{"compound": "tetragonal SrHfO3", "space_group": "I4/mcm", "method": "DFT (PBEsol)", "lattice constant a [Å]": 5.708, "lattice parameter c [Å]": 8.250, "density ρ [g/cm3]": 7.763, "avg. NN distance r_NN [Å]": 2.170, "minimum Hf–neighbor distance d_min [Å]": 2.063, "experiment": "SrHfO3 (orthorhombic perovskite, Pnma): density = 7.6 g/cm³"}
{"compound": "BiTaSe4", "space_group": "P-6m2", "system": "-3% isotropic strain within the (0001) plane", "method": "PBE+D3(BJ)", "density of states within about 0.2 eV of the Fermi energy [states/eV per atom]": 0.786, "ΔE vs. the undeformed cell [meV atom⁻¹]": 17.14, "average in-plane normal stress (+ tensile, − compressive) [GPa]": -3.814}
{"compound": "CoRhAl2", "space_group": "P4/mmm", "method": "PET-OMat-S (machine-learned potential)", "B_0 [GPa]": 179}
{"compound": "Fe2NiSi", "space_group": "F-43m", "system": "at 15 GPa", "method": "MS2", "density of states within about 0.2 eV of the Fermi energy [states/eV per atom]": 0.558, "average band velocity magnitude at E_F [10⁵ m/s]": 4.213, "spin polarization near the Fermi level [%]": -28.45, "highest spin magnetic moment among all atomic sites [Bohr magnetons]": 2.559}
{"compound": "ordered Zr0.5Ti0.5O2", "space_group": "C2/m", "system": "+1.5% isotropic strain within the (010) plane", "method": "PET-OMat-S (machine-learned potential)", "ΔE vs. the undeformed cell [meV atom⁻¹]": 5.404, "average in-plane normal stress (+ tensile, − compressive) [GPa]": 4.117}
{"compound": "Mg4GaSb", "space_group": "R-3m", "method": "PET-MAD-S 1.6 (machine-learned potential)", "ΔE_f [eV/atom]": -0.3}
{"compound": "zinc-blende InAs", "space_group": "F-43m", "method": "GFN1-xTB (tight binding)", "remark": "without LO-TO splitting", "highest phonon wavenumber at q = 0 (without LO–TO splitting) [cm⁻¹]": 228, "experiment": "highest zone-centre phonon = 217.4 cm⁻¹ (zincblende, 300 K, polarized micro-Raman)"}
{"compound": "SnGeSi5C5", "space_group": "Cm", "method": "vdW-DF-cx", "theoretical bandgap [eV]": 0.0}
{"compound": "2H-TaS2", "space_group": "P63/mmc", "method": "DFT (LDA)", "theoretical bandgap [eV]": 0.0}
{"compound": "tetragonal zircon bismuth vanadate", "method": "WC", "harmonic average of the effective mass of holes over crystal directions [m₀]": 0.858}
{"compound": "PtNi3Si4", "space_group": "R3", "system": "pressurized to 6 GPa", "method": "PET-OMAD-S (machine-learned potential)", "volume per atom [Å^3/atom]": 12}
{"compound": "Sn3Si3N8", "space_group": "R3", "method": "DFT (r2SCAN)", "remark": "doubtful", "ΔE_f [eV/atom]": -0.4}